Calculations on BaSr2CaS4 (space group Cmmm) with r²SCAN yield a static dielectric constant of 11.3. With r²SCAN, we obtain for Ti₂W₃ (space group R-3m, No. 166) (biaxially strained by +2% in the (0001) plane) a lowest optical phonon at the zone centre (negative if imaginary) of 142.8 cm⁻¹. Calculations on Mg₃Zn₂In (space group P4/mmm, No. 123) with r²SCAN yield a formation energy of -0.08 eV per atom. Calculations on La₂CoSn (space group R3m, No. 160) (biaxially strained by -1.6% in the (11-20) plane) with r²SCAN yield a lowest optical phonon at the zone centre (negative if imaginary) of 79.65 cm⁻¹. Calculations on TaSe2 (space group P63/mmc) with HSE yield a density of states within about 0.2 eV of the Fermi level of 0.475 states/eV per atom. With LDA, we obtain for NaGaSe₂ (space group I-42d, No. 122) a hole mass (harmonic mean over directions) of 0.424 m_e. With SevenNet-l3i5 (machine-learned potential), we obtain for YTeO (space group Cmce, No. 64) a bulk modulus of 84 GPa. With HSE06+D3(BJ), we obtain for YZnPS (space group R-3m) a calculated band gap of 1.61 eV. Calculations on Na₂MgZrSe₄ (space group P2/m, No. 10) with GGA-PBEsol yield a formation energy of -1.28 eV per atom. Calculations on Hf₂ZrMoC₄ (space group Pmmm, No. 47) with GGA-PBEsol yield a shear modulus (Hill average) of 191.3 GPa, a Young's modulus (Hill average) of 464.5 GPa, a Poisson's ratio (Hill average) of 0.214, a longitudinal speed of sound in a polycrystal of 7.082 km/s, a transverse speed of sound in a polycrystal of 4.272 km/s and an elastic Debye temperature of 619.0 K. Calculations on Ag2Cu2TiTe4 (space group I-42m) (-0.75% biaxial strain in the (001) plane) with GGA-PBEsol (remark: without LO-TO splitting) yield a highest zone-center phonon of 275 cm⁻¹. With HSE, we obtain for SrMgZnGa₂ (space group I-4m2, No. 119) (biaxially strained by +1.5% in the (110) plane) a density of states within about 0.2 eV of the Fermi level of 0.409 states/eV per atom, an energy relative to the unstrained cell of 3.170 meV/atom and a mean in-plane stress, positive in tension of 1.346 GPa. With HSE, we obtain for BaN₂ (space group C2/c, No. 15) a volume of 18.5 Å³ per atom. In experiments on it, the volume is 18.39 Å³/atom (295 K, diffraction). Calculations on GaTe (space group R-3m, No. 166) (ε_[11-20] = +1.5%, uniaxial) with HSE06+D3(BJ) yield a volume of 29.1 Å³ per atom. Experiment gives unstrained GaTe (C2/m) a volume of 29.94 Å³/atom (diffraction). Calculations on WC-type ZrSe with HSE yield a volume of 19.7 Å³ per atom. Calculations on cubic perovskite BaZrO₃ (under +3% shear between [110] and [001]) with r²SCAN yield a mean distance to the nearest neighbour of 2.271 Å, a shortest distance from Zr to its first shell of neighbours of 2.103 Å and a longest distance from Zr to its first shell of neighbours of 2.103 Å.